Simulation summary

Ti₄GeSi₃ [P2₁/m, No. 11], (100) surface plane / r2SCAN / work function: 3.94 eV
Zn2PN3 [Cmc21] / r²SCAN, without spin-orbit coupling, averaged at 300 K, over all directions / mean hole mass: 0.90 mₑ
SrO₂ [Immm, No. 71] / the study of doping limits (r²SCAN, against HSE06's band edges) / p-type doping limit above the valence-band top: -0.36 eV
BaV8O16 [P-1], (011) surface / r²SCAN+U / adsorption energy of CO on a metal or metalloid ion: -0.51 eV
Sr4Ti3Nb2O15 [R-3m], (11-26) surface / r2SCAN (remark: perhaps lowered by a distortion) / surface energy: 1.27 J/m²
Ba2GeN [P21/c], neutral N vacancy / r2SCAN / change of the net moment by a vacancy: 1 μB
MAX-phase GaNb₂C, neutral vacancy on the Ga sublattice (V_Ga) / r2SCAN / change of the net moment by a vacancy: 0.00 μB
Zr₆ON [R32, No. 155], H in an interstitial position (Hᵢ) / r2SCAN / binding energy of one added H atom: 0.73 eV / volume that one added H atom takes up: 0.1 Å³ / change of the cell's net moment with one H atom added: 0.00 μB
HfTeO₅ [Cc, No. 9] / r2SCAN / electrons' distance to the next band at their edge: 3.36 eV / holes' least distance to the next band, among the states near their edge: 0.13 eV / hole mass in the lightest direction: 1.78 mₑ / distance from the holes' edge to the other spin's: 0.00 eV / holes' distance to the next band at their edge: 0.26 eV
Fe2SiO4 [Pnma] / HSE06 / computed band gap: 3.01 eV
wurtzite-stannite CdCu₂GeS₄, neutral vacancy on the Cu sublattice (V_Cu), Cu-rich / r2SCAN / defect formation energy: 0.57 eV
realgar (As₄S₄), H in an interstitial position (Hᵢ) / the study of a defect (r²SCAN+rVV10, against HSE06's band edges) / defect's formation energy in mid-gap, under the growth that favours it: 1.66 eV
CuTlSe₂ [I-42d, No. 122] / r²SCAN+rVV10 / shear modulus: 19 GPa / Young's modulus: 52 GPa
monoclinic WNiO₄, (010) surface plane, on: cation / r²SCAN+U / adsorption energy of H2O on a metal or metalloid ion: -1.00 eV / adsorption energy of NH3 on a metal or metalloid ion: -1.24 eV / adsorption energy of H2O on a metal or metalloid ion less that of NH3: 0.24 eV
HoVO3 [Pnma] / r²SCAN+rVV10 / mean electron mass: 2.07 electron masses
Pd₃Ni [I4/mmm, No. 139] / r2SCAN / net moment: 0.48 μB per atom
NbTi₅Mg₄O₁₆ [P1, No. 1] / r2SCAN / computed band gap: 0.00 eV
GaIn₁₅Ag₁₆Se₁₆S₁₆ [C2, No. 5], (201) surface plane / r2SCAN / surface energy: 0.39 J/m²
NdIG (Fe₅Nd₃O₁₂), (100) surface plane / r²SCAN+U (remark: may be polar) / surface energy: 1.37 J/m²
Lu15BiO16Se8 [Cm] / r²SCANh / volume: 16.4 Å³ per atom
Co3O4 [Fd-3m] / r2SCAN / energy of formation: -1.37 eV per atom [measured: formation enthalpy -892 kJ/mol (298 K, thermochemical tables)]
Bi₂Mg₂Ca [P-3m1, No. 164] / r²SCAN+rVV10 / density: 5.68 g/cm³ / energy above competing phases: -94 meV/atom / cohesive energy: 2.88 eV/atom [measured: density 5.8 g/cm³ (Al2CaSi2 type, direct density measurement)]
Ga₃Zr₂ [Fdd2, No. 43] / PBEsol / shear modulus: 76 GPa / Young's modulus: 188 GPa
Mn₂SrP₂ [I4/mmm, No. 139], (001) surface plane / r2SCAN (remark: may be polar) / surface energy: 1.31 J/m²
K2Cu2Te5 [Cmcm] / r²SCAN+rVV10 / elongation of the equilibrium shape: 1.14 / flatness of the equilibrium shape: 1.068 / share of the equilibrium shape on its main form of face: 30 % / mean surface energy of the equilibrium shape: 0.39 J/m² / formation energy of a 5 nm particle: -0.419 eV per atom / sphericity of the equilibrium shape: 0.96
GaZrPd₂ [Fm-3m, No. 225] / r²SCAN, harmonic / lowest optical phonon at Γ (negative if imaginary) by r2SCAN: 62 cm⁻¹ / highest phonon at Γ without the LO shift by r2SCAN: 181 cm⁻¹ / lowest phonon among the waves that double the cell (negative if imaginary) by r2SCAN: 23 cm⁻¹ / most imaginary phonon (negative, or 0 if there is none) by r2SCAN: -31 cm⁻¹ / top of the phonon spectrum by r2SCAN: 199 cm⁻¹
LiGaO2 [Pna21], atoms: as cut / G0W0 from r²SCAN / computed band gap by G0W0: 6.22 eV [measured: band gap 5.6 eV (powder, optical band gap)]
cubic spinel In₂ZnO₄, neutral vacancy on the O sublattice (V_O), O-rich / r2SCAN / defect formation energy: 4.28 eV
Sn₅Te₆ [R-3m, No. 166], neutral vacancy on the Te sublattice (V_Te), Te-rich / r²SCAN+rVV10 / defect formation energy: 1.19 eV
CrFe₈Cu₁₆Si₇Se₃₂ [C2, No. 5] / r2SCAN / volume: 21.1 Å³ per atom
SnGe₄Te₄Se [R3m, No. 160] / vdW-DF-cx / energy of formation: -0.16 eV per atom
Ni₇Nb₂ [C2/m, No. 12], (100) surface plane, no spin / r2SCAN / surface energy: 2.58 J/m²